Calculated properties

compound	space group	case	functional	remark	result	observed
Mn2CoGe	P4/mmm	+1.5% biaxial strain in the (001) plane	PBEsol+DMFT	-	theoretical band gap 0.0 eV	-
tetragonal IrRu4V5	P4/mmm, No. 123	-	DFT (r2SCAN)	-	reflectance (589 nm) 62.32 %; refractive index at a wavelength of 589 nm 4.863; extinction coefficient κ (λ = 589 nm) 4.153; refractive index at a wavelength of 193 nm 0.886; extinction coefficient κ (λ = 193 nm) 2.826	-
orthorhombic Bi2Ba	Cmcm, No. 63	-	DFT-PBEsol	-	lowest optical phonon frequency at Γ (imaginary shown as negative) -50.64 1/cm	-
hexagonal GaCu3CdMg	P6_3mc, No. 186	-	DFT-PBEsol	-	V/N 14 Å³/atom	-
orthorhombic Al3CoHf2	Cmmm, No. 65	-	DFT-PBEsol	-	E_f -0.3 eV/atom	-
monoclinic SnSTe	P2/m, No. 10	-	rVV10	-	V/N 28 Å³/atom	-
monoclinic ordered HgSnSe0.5Te1.5	C2/m, No. 12	-	hybrid DFT (HSE06)	-	theoretical band gap 0.0 eV	-
orthorhombic GaNaTe2	Cccm, No. 66	-	DFT (LDA)	doubtful: it includes the strain energy of another functional's geometry	E_f -0.5 eV/atom	-
tetragonal FeCuBa2O3S	P4/nmm, No. 129	ε_biax = -1.2% in the (100) plane	DFT (r2SCAN)	-	lattice parameter c 16.31 Å; ρ 6.012 g/cm^3; average nearest-neighbor distance ⟨dNN⟩ 2.246 Å; shortest center-to-vertex distance in the O coordination polyhedron 1.888 Å; d_max from O to its first coordination shell 2.050 Å; perpendicular strain ε⊥ along the (100) normal 1.056 %	-
ordered InTe0.5Se0.5	-	2D sheet	evGW0@r2SCAN	-	theoretical band gap 2.7 eV	-
orthorhombic HfMn2TeO8	Cmmm, No. 65	-	hybrid DFT (HSE06)	-	magnetic moment per atom 0.5 μB per atom	-
tetragonal CHN	-	external pressure of 1 GPa	rVV10	doubtful	hole effective mass (harmonic mean over directions) 2.363 m_0	-
tetragonal Al2AuCuTe4	I-4, No. 82	external pressure of 2 GPa	hybrid DFT (HSE06)	-	conduction-band effective mass 0.13 m_0	-
CuHgAlSe3	Cm	-	SevenNet-l3i5 (machine-learned potential)	without LO-TO splitting	highest optical phonon frequency at Γ 347 1/cm	-
trigonal Zr2O	P-3m1, No. 164	-	DFT (r2SCAN)	-	length of lattice vector a 3.276 Å; lattice parameter c 5.198 Å; ρ 6.822 g/cm^3; average nearest-neighbor distance ⟨dNN⟩ 2.321 Å	-
NiWO4	P2/c	spins up-up-down-down	HLE16	-	maximum local spin moment 1.499 Bohr magnetons	NiWO4 (P2/c): ordered moment = 2.25 μB (for Ni, by neutron diffraction, on a single crystal)
tetragonal MnCuRbTe2	I-4m2, No. 119	-2.4% uniaxial deformation along [001]	DFT-PBEsol	-	maximum local spin moment 4.073 Bohr magnetons; energy difference ΔE with respect to the unstrained lattice 1.600 meV atom⁻¹; σ_uniaxial (tensile > 0) -0.737 GPa	-
tetragonal PtK2I6	P4/mnc, No. 128	-	DFT-PBEsol	-	length of lattice vector a 7.417 Å; lattice parameter c 11.88 Å; ρ 5.258 g/cm^3; average nearest-neighbor distance ⟨dNN⟩ 2.887 Å	a = 7.717, c = 11.454 Å (diffraction); PtK2I6 (Fm-3m): density = 5.18 g/cm³
half-Heusler PdTiGe	-	-	PET-OMat-S (machine-learned potential)	-	V/N 18 Å³/atom	PdTiGe (P-62m): volume = 15.52 Å³/atom (293 K, diffraction)
cubic AlLiTl2H6	Fm-3m, No. 225	-	LAK	-	strong-absorption onset (α = 10 μm⁻¹) 3.819 eV; reflectance (589 nm) 18.84 %; refractive index at a wavelength of 589 nm 2.534; extinction coefficient κ (λ = 589 nm) 0.000; refractive index at a wavelength of 193 nm 1.297; extinction coefficient κ (λ = 193 nm) 2.574	-
tetragonal Ga2PdRh2MnTi2	P-4m2, No. 115	-	DFT (r2SCAN)	-	E_f -0.7 eV/atom	-
monoclinic KH2PO3S	Cm, No. 8	ε_biax = +3% in the (001) plane	HSE06@PBE	-	theoretical band gap 5.8 eV	-
rhombohedral NiSrH6	R-3m, No. 166	-	DFT (r2SCAN)	-	strong-absorption onset (α = 10 μm⁻¹) 2.987 eV; refractive index at a wavelength of 589 nm 2.474; extinction coefficient κ (λ = 589 nm) 0.000; refractive index at a wavelength of 193 nm 1.498; extinction coefficient κ (λ = 193 nm) 0.797	-
tetragonal Cu2Pt9Fe	P4/mmm, No. 123	-	EAM (force field)	-	V/N 14 Å³/atom	-